NiAs-type titanium monoselenide in P6$_3$/mmc | revPBE | density of states within about 0.2 eV of the Fermi level: 0.667 states/eV per atom | mean Fermi velocity: 2.522 10⁵ m/s
Fe$_2$LaBaO$_6$ in Fm$\bar{3}$m, AFM, alternating (111) planes | RPBE | volume: 12.6 Å³ per atom
NbTaLi$_2$O$_6$ in R$\bar{3}$, +3% [11$\bar{2}$0] uniaxial strain | HSE06@PBE | calculated band gap: 4.75 eV
NiPt$_2$CoSi$_4$ in Pm | SevenNet-0 (machine-learned potential) (remark: without LO-TO splitting) | highest zone-center phonon: 341 cm⁻¹
ordered W$_{0.5}$Mo$_{0.5}$ in Cmmm, +1.5% [001] uniaxial strain, lateral dimensions fixed | MACE-MPA-0 (machine-learned potential) | lowest optical phonon at the zone centre (negative if imaginary): 143.9 cm⁻¹
VTaN$_2$ in P3m1, -1% [0001] uniaxial strain | r2SCAN | calculated band gap: 0.00 eV
InAlP2 in P3m1, -2% biaxial strain in the (11-20) plane | GW (G₀W₀@PBE) | calculated band gap: 1.84 eV; vs experimental value: In0.5Al0.5P (zincblende random alloy, F-43m): smallest direct gap = 2.6 eV (film, low-temperature optical absorption)
GeNb$_3$C$_3$Sn in P3m1 | LDA (remark: doubtful: it includes the strain energy of another functional's geometry) | formation energy: 0.27 eV per atom
ordered Mg$_{0.75}$Zn$_{0.25}$O in P4/mmm | r2SCAN | volume: 9.4 Å³ per atom
In$_2$SbBi in P4mm, under 6 GPa pressure | PBE+D3(BJ) | density of states at the Fermi level: 0.382 states/eV per atom
potassium cobalt fluoride in P4/mmm, -3% [100] uniaxial strain | PBEsol | density of states within about 0.4 eV of the Fermi level: 0.672 states/eV per atom | largest spin moment on one atom: 2.630 μB | energy relative to the unstrained cell: 3.740 meV/atom | uniaxial stress, positive in tension: -3.182 GPa; vs experimental value: unstrained KCoF3 (P4/mmm): ordered moment = 3.33 μB (powder, for Co, neutron diffraction)
indium antimonide in P4/nmm, at the lattice parameters of InBi | r²SCAN+rVV10 (remark: doubtful) | density of states within about 0.2 eV of the Fermi level: 0.248 states/eV per atom | mean Fermi velocity: 5.044 10⁵ m/s
scandium in Fm$\bar{3}$m | r2SCAN | volume: 25.2 Å³ per atom; vs experimental value: volume = 23.41 Å³/atom (diffraction)
Ga4AlP5 in R3m | GFN1-xTB (tight binding) | lowest optical phonon at the zone centre (negative if imaginary): 51.29 cm⁻¹
TiSi2C2Sn in P3m1, at 4 GPa | vdW-DF | density of states within about 0.2 eV of the Fermi level: 0.406 states/eV per atom | largest spin moment on one atom: 0.173 μB
ZrTiCa$_2$O$_6$ in P4/mmm | r2SCAN (remark: without LO-TO splitting) | highest zone-center phonon: 870 cm⁻¹
Ru$_2$TaN$_3$ in P$\bar{3}$m1, under 9 GPa pressure | r2SCAN | lattice constant a: 3.208 Å | lattice constant c: 6.574 Å | density: 12.05 g/cm³ | mean distance to the nearest neighbour: 2.124 Å | mean distance from the Ru site to its 6 nearest neighbours: 2.146 Å
zirconium disulfide, 2D sheet, +0.75% uniaxial strain along the shortest lattice vector | PET-MAD-S 1.6 (machine-learned potential) (remark: without LO-TO splitting) | highest zone-center phonon: 336 cm⁻¹
Ni$_3$ZnO$_4$ in R$\bar{3}$m, ε$_{biax}$ = -1% in the (0001) plane | rigid-ion Morse (force field) | volume: 9.0 Å³ per atom
L12 Ni3Mn in Pm-3m | MACE-MPA-0 (machine-learned potential) | longitudinal speed of sound in a polycrystal: 6.221 km/s | transverse speed of sound in a polycrystal: 3.450 km/s | elastic Debye temperature: 507.8 K
ordered Hf$_{0.5}$Zr$_{0.5}$C in R$\bar{3}$m, at the lattice parameters of HfTiC$_2$ | PW91 | density of states within about 0.2 eV of the Fermi level: 0.137 states/eV per atom
epsilon-tantalum nitride in P$\bar{6}$2m | r²SCAN+rVV10 | density of states within about 0.2 eV of the Fermi level: 0.085 states/eV per atom
ordered Ga$_{0.25}$In$_{0.75}$N in P$\bar{4}$3m | PBEsol+D3(BJ) (remark: doubtful) | Vickers hardness (empirical estimate): 8.744 GPa | longitudinal speed of sound in a polycrystal: 5.797 km/s | transverse speed of sound in a polycrystal: 2.903 km/s | elastic Debye temperature: 400.3 K
Ga$_2$La$_3$Gd$_3$O$_{10}$ in Fmm2 | HSE06 | calculated band gap: 1.41 eV
hcp silver, ε$_{biax}$ = -1.5% in the (0001) plane | PET-OMat-S (machine-learned potential) | lowest optical phonon at the zone centre (negative if imaginary): 60.49 cm⁻¹
CoGa2 in P4/mmm | PBEsol | density of states within about 0.2 eV of the Fermi level: 0.435 states/eV per atom | mean Fermi velocity: 5.262 10⁵ m/s | shear modulus (Hill average): 60.40 GPa | Young's modulus (Hill average): 156.9 GPa | elastic constant C11: 220.6 GPa | elastic constant C12: 50.08 GPa
AlGa$_5$As$_6$ in P3m1 | HSE06@PBE | calculated band gap: 1.36 eV
TiZrLi$_4$Si$_2$O$_{10}$ in P4mm, ε$_{biax}$ = +2.4% in the (001) plane | PBEsol | calculated smallest direct gap: 3.301 eV
Ga$_3$PAs$_2$ in Imm2 | PBE | calculated smallest direct gap: 0.909 eV
CdLa$_4$OS$_6$ in P6$_3$mc | PBE (remark: without LO-TO splitting) | highest zone-center phonon: 360 cm⁻¹
ReAuO$_4$ in I4$_1$/a | SevenNet-l3i5 (machine-learned potential) (remark: without LO-TO splitting) | highest zone-center phonon: 898 cm⁻¹
AlGa$_3$P$_3$As in Amm2, -1.2% [100] uniaxial strain | PBE | energy relative to the unstrained cell: 1.289 meV/atom | uniaxial stress, positive in tension: -1.523 GPa